At the PBE level, a neutral As monovacancy in La2Co2AlAs (P4mm) (calculated in a cell of 24 atoms) shows an average outward relaxation of the first-neighbor shell around the defect of 0.063 Å and a largest displacement of a host atom of 0.114 Å.
At the r2SCAN+rVV10 level, a neutral Ta monovacancy (site 3 of 3) in TiTa3Nb2N6 (Pm) (24-atom cell, chemical potentials of the pure elements) (remark: doubtful: it includes the strain energy of another functional's geometry) shows a defect formation energy of 1.6 eV.
At the PBE level, the corundum-type Ti2O3(0001) surface (R-3c) (6.9 Å slab) shows a vacuum work function of 3.2 eV. Measurements on Ti2O3 (R-3c) find a work function of 3.9 eV (single crystal, (10-12) face, UHV cleaved).
According to PBE+D3(BJ), a Ge dopant on an Al site (next to 1 Al and 3 Se) in ordered AlSe0.5S0.5 (R3m) (site fraction 1/14) has a substitution energy E_sub of 1.7 eV.
At the LDA level, an atomically thin sheet of BiSbS3 (R3m) (1 monolayer) shows a computed E_gap of 0.8 eV.
At the rVV10 level, CrSBr (Pmmn) shows a cell volume per atom of 23 A^3/atom.
At the PBEsol level, a Sb dopant on a Si site (site 3 of 5) in SnSi5 (P3m1) (site fraction 1/20) (remark: doubtful) shows a M_tot per cell of 0.000 μ_B and a maximum spin magnetic moment on a single atom of 0.000 μ_B.
At the PBEsol level, gray tin (Sn) shows a cell volume per atom of 35 A^3/atom. Experiment gives it a volume of 34.19 Å³/atom (diffraction).
At the LDA level, Ca6SiCO2 (Fm-3m) shows a frequency of the highest optical mode at Γ in the computed cell of 449.9 cm-1.
At the MACE-MPA-0+D3(BJ) (machine-learned potential) level, Hg2SiO4 (Fddd) shows a cell volume per atom of 15 A^3/atom.
According to PBEsol, a neutral Ge vacancy (site 4 of 6) in Ge2SeTe (P3m1) (36-atom cell, from the pure elements) has a defect formation energy of 0.5 eV.
At the LDA level, ZrCl4 (P2/c) shows a computed E_gap of 3.4 eV.
At the PBEsol level, the fluorite-type CoSi2(111) surface (Fm-3m) (15.3 Å slab) shows a vacuum work function of 5.1 eV. In the lab, CoSi2 (Fm-3m) shows a work function of 4.77 eV (photoemission in ultrahigh vacuum).
According to PBEsol, Heusler VMn2Al (Fm-3m) (remark: doubtful) has a magnetization M of 0.5 Bohr magnetons per atom. In the lab, VMn2Al (Fm-3m) shows a saturation moment per atom of 0.4575 μB (polycrystal, 5 K, SQUID VSM magnetisation).
At the PBEsol level, the VS2(100) surface (P4_2/mnm) (8.5 Å slab) shows a computed E_gap of 0.0 eV.
At the PBE level, InGaNAs (R3m) shows a formation energy of -0.1 eV/atom.